At the HSE06+D3(BJ)-ATM+SOC level, ZnTiCS (space group R3m, rhombohedral) shows a calculated band gap of 1.15 eV.
According to rSCAN, InLiO (space group P4/mmm, tetragonal) (+3% isotropic strain within the (110) plane) has a calculated band gap of 0.00 eV.
According to RPBE+D4, Mg2ZnO3 (space group P-3m1, trigonal) (uniaxial strain ∥ [0001]: -3.6%, transverse dimensions constant) has a calculated band gap of 3.42 eV.
At the PBE level, alpha-ThSi2-type LaSi2 shows a calculated band gap of 0.00 eV. In experiments on it, the band gap is 0 eV (tetragonal, a metal, no gap).
At the r2SCAN+rVV10 level, TaAsCl (space group R3m, rhombohedral) (under an applied pressure of 1 GPa) shows a calculated band gap of 0.00 eV.
According to PBE+D3(BJ), LiBS2 (space group R3m) has a calculated band gap of 0.96 eV.
According to HSE06@PBE, BaAg2Se2 (space group I4/mmm, tetragonal) (+1% isotropic strain within the (001) plane) has a calculated band gap of 1.23 eV.
At the PBEsol level, BaAg2ZrTe4 (space group Cmm2, orthorhombic) shows a calculated band gap of 0.99 eV.
At the r2SCAN+D3(BJ)-ATM level, rocksalt TaC shows a calculated band gap of 0.00 eV.
At the PBEsol level, Ba2NiMoSe6 (space group Fm-3m, cubic) shows a calculated band gap of 0.00 eV.
At the HSE06@PBE level, LaLuAl2O6 (space group I-42m, tetragonal) shows a calculated band gap of 5.64 eV.
At the r2SCAN level, InGaO3 (space group R-3, rhombohedral) ([1-100]–[11-20] shear strain: +1.12%) shows a calculated band gap of 2.08 eV. Experimentally, unstrained InGaO3 (β-Ga2O3 type, C2/m) has a band gap of 3.3 eV (approximate).
At the r2SCAN+D3(BJ)-ATM+SOC level, zinc-blende ZnSe (space group F-43m) shows a calculated band gap of 1.80 eV. Measurements on ZnSe (F-43m) find a band gap of 2.7 eV (bulk).
According to PBE, TiPdGe2 (space group Pmn21, orthorhombic) ([001]–[100] shear strain: +2.25%) has a calculated band gap of 0.00 eV.
At the PBE level, MgZnO2 (space group P3m1) shows a calculated band gap of 1.90 eV. Measurements on Mg0.5Zn0.5O (alloy) find a band gap of 4.5 eV (film, metastable solid solution).
According to HSE06@PBE, Hf4SO7 (space group P1, triclinic) has a calculated band gap of 4.78 eV.
At the PBE level, Al8C3Sn3 (space group C2/m) (at 2.5 GPa) shows a calculated band gap of 0.00 eV.
According to SCAN, Sr2NbTiO6 (space group I4/m, tetragonal) has a calculated band gap of 0.00 eV.
At the WC level, an isolated sheet of ordered ZnS0.5Se0.5 shows a calculated band gap of 0.00 eV.
According to rev-vdW-DF2, Zr3GeO8 (space group I-42m, tetragonal) (uniaxial [100] strain of +1%) has a calculated band gap of 3.99 eV.
At the GW (G0W0@PBE) level, Li6O2ClBr (space group P4/mmm) (+2% biaxial strain in the (001) plane) shows a calculated band gap of 6.60 eV.
According to revPBE+D3(BJ), NaInO2 (space group R-3m, rhombohedral) has a calculated band gap of 2.19 eV. As measured, it has a band gap of 3.85 eV (powder, diffuse reflectance).
At the PBE level, MgRuSn4 (space group I4/mcm, tetragonal) ((001) in-plane biaxial strain of +2.4%, no out-of-plane cell relaxation) shows a calculated band gap of 0.00 eV.
According to HSE06, Cs5RbBr6 (space group P2/m, monoclinic) has a calculated band gap of 5.35 eV.
At the PBEsol0 level, rocksalt BaTe (uniaxial [001] strain of -2.4%) shows a calculated band gap of 2.65 eV.
At the HSE06 level, an isolated sheet of SbAsSe2Te shows a calculated band gap of 1.02 eV.
At the HSE06@PBE level, BeZnSe2 (space group P3m1, trigonal) ([0001]–[11-20] shear strain: +4.5%) shows a calculated band gap of 3.10 eV.
According to PBEsol0, LiAu7O4 (space group C2/m, monoclinic) has a calculated band gap of 2.11 eV.
According to PBE0, NaY2FeO6 (space group R-3, rhombohedral) has a calculated band gap of 3.54 eV.
According to r2SCAN, an isolated sheet of HfSnSSe3 (keeping the HfTiSSe3 lattice) has a calculated band gap of 0.00 eV.
At the r2SCAN0 level, ZrO2 (space group P42/nmc, tetragonal) shows a calculated band gap of 6.89 eV. Experiment gives it a band gap of 5.8 eV (tetragonal).
At the WC level, Sr2SO (space group P4/mmm) shows a calculated band gap of 2.11 eV.